We ran DFT-r2SCAN on MgY₂Ir₂ (space group No. 71) (under an applied pressure of 1.5 GPa) and found that its lattice constant a is 4.234 Å, its lattice constant b is 5.894 Å, its lattice constant c is 8.255 Å, its density is 9.455 g/cm³, its mean distance to the nearest neighbour is 2.762 Å and its mean distance from the Ir site to its 10 nearest neighbours is 2.915 Å.
When γ′-Ni₃Ga is calculated with DFT-r2SCAN, the lattice constant a is 3.539 Å, the density is 9.209 g/cm³, the mean distance to the nearest neighbour is 2.502 Å and the mean distance from Ga to its 12 nearest neighbours is 2.502 Å. Experiment gives Ni3Ga (Pm-3m) a = 3.576 Å.
When NiAu (space group No. 129) is calculated with DFT-PBEsol, the lattice constant a is 2.836 Å, the density is 15.46 g/cm³ and the mean distance to the nearest neighbour is 2.508 Å.
When orthorhombic Cu₂GeSe₃ (space group No. 44) (+1% (001) biaxial strain) is calculated with DFT-r2SCAN, the lattice constant a is 4.027 Å, the lattice constant b is 11.84 Å, the lattice constant c is 5.469 Å, the density is 5.561 g/cm³, the mean distance to the nearest neighbour is 2.393 Å and the shortest distance from Ge to its first shell of neighbours is 2.383 Å. As measured, Cu2GeSe3 (Imm2) has a = 5.589, c = 5.485 Å (298 K, on the paper's own axes). As measured, unstrained Cu2GeSe3 (Imm2) has a density of 5.57 g/cm³.
When Ti₈PbGe₃ (space group No. 44) is calculated with DFT-r2SCAN, the lattice constant a is 4.568 Å, the lattice constant b is 10.88 Å, the lattice constant c is 7.933 Å, the density is 6.804 g/cm³, the mean distance to the nearest neighbour is 2.631 Å and the shortest distance from Ge to its first shell of neighbours is 2.558 Å.
We ran DFT-PBEsol on Zr2RuHg (space group P4/mmm) and found that its lattice constant a is 3.199 Å, its lattice constant c is 7.396 Å, its density is 10.62 g/cm³ and its mean distance to the nearest neighbour is 2.857 Å.
We ran r²SCAN+D3(BJ) on HfSHBr (space group R3m) and found that its lattice constant a is 3.513 Å, its lattice constant c is 19.83 Å, its density is 6.850 g/cm³, its mean distance to the nearest neighbour is 2.332 Å and its mean distance from S to its 6 nearest neighbours is 2.595 Å.
We ran DFT-r2SCAN on Ca₂IrGaN (space group No. 123) and found that its lattice constant a is 5.024 Å, its lattice constant c is 3.774 Å, its density is 6.208 g/cm³ and its mean distance to the nearest neighbour is 2.388 Å.
When Sr6SiGeO2 (space group Imm2) (at 1 GPa) is calculated with DFT-r2SCAN, the lattice constant a is 7.067 Å, the lattice constant b is 10.02 Å, the lattice constant c is 7.111 Å, the density is 4.344 g/cm³, the mean distance to the nearest neighbour is 2.655 Å and the shortest distance from Ge to its first shell of neighbours is 3.154 Å.
When MgCdZn₂S₄ (space group No. 111) (-2% (001) biaxial strain) is calculated with DFT-HSE06, the lattice constant a is 5.464 Å, the lattice constant c is 5.782 Å, the density is 3.807 g/cm³, the mean distance to the nearest neighbour is 2.384 Å, the shortest distance from Cd to its first shell of neighbours is 2.514 Å and the longest distance from Cd to its first shell of neighbours is 2.514 Å.
We ran DFT-PBEsol on TaAs2 (space group P6422) and found that its lattice constant a is 4.832 Å, its lattice constant c is 7.292 Å, its density is 11.18 g/cm³ and its mean distance to the nearest neighbour is 2.770 Å. Experimentally, TaAs2 (NbAs2 type, C2/m) has a density of 10.34 g/cm³ (X-ray density, X-ray diffraction).
When SrO₂ (space group No. 63) is calculated with DFT-PBEsol, the lattice constant a is 5.144 Å, the lattice constant b is 8.202 Å, the lattice constant c is 4.873 Å, the density is 3.865 g/cm³ and the mean distance to the nearest neighbour is 1.825 Å. Experimentally, SrO2 (tetragonal, I4/mmm) has a density of 4.71 g/cm³ (X-ray density).
When LiVF₆ (space group No. 12) is calculated with DFT-r2SCAN, the lattice constant a is 8.961 Å, the lattice constant b is 5.349 Å, the lattice constant c is 5.158 Å, the density is 2.821 g/cm³, the mean distance to the nearest neighbour is 1.807 Å and the β of the conventional cell is 125.1 °.
We ran DFT-HSE06 on MgSO4 (space group I-4) (+1% uniaxial strain along [001]) and found that its lattice constant a is 5.246 Å, its lattice constant c is 7.730 Å, its density is 1.879 g/cm³, its mean distance to the nearest neighbour is 1.536 Å, its shortest distance from O to its first shell of neighbours is 1.458 Å and its longest distance from O to its first shell of neighbours is 1.458 Å. Experimentally, unstrained MgSO4 (orthorhombic) has a density of 2.93 g/cm³ (observed density).
We ran DFT-r2SCAN on Ta₂O₅ (space group No. 59) (-1% (001) biaxial strain) and found that its lattice constant a is 3.798 Å, its lattice constant b is 12.87 Å, its lattice constant c is 3.901 Å, its density is 7.695 g/cm³, its mean distance to the nearest neighbour is 1.882 Å and its shortest distance from O to its first shell of neighbours is 1.836 Å. In the lab, unstrained Ta2O5 (phase not stated) shows a density of 8.2 g/cm³ (given as specific gravity).
When MgSc₂O (space group No. 160) is calculated with DFT-r2SCAN, the lattice constant a is 3.225 Å, the lattice constant c is 23.17 Å, the density is 3.109 g/cm³ and the mean distance to the nearest neighbour is 2.466 Å.